- Fe2P (Pnma): GGA-PBEsol theoretical VBM–CBM gap 0.00 eV [measured: Fe2P (P-62m): band gap 0 eV (metallic, no gap)]
- TiFeTe4 (P2/m): DFT-LDA theoretical VBM–CBM gap 0.00 eV
- MnSeO4 (Cmcm): LDA+U theoretical VBM–CBM gap 0.87 eV
- Sn4Se3S5 (Cm): PBE0@PBE theoretical VBM–CBM gap 2.15 eV [measured: SnS1.25Se0.75 (alloy, P-3m1): optical gap 1.71 eV (300 K, piezoreflectance)]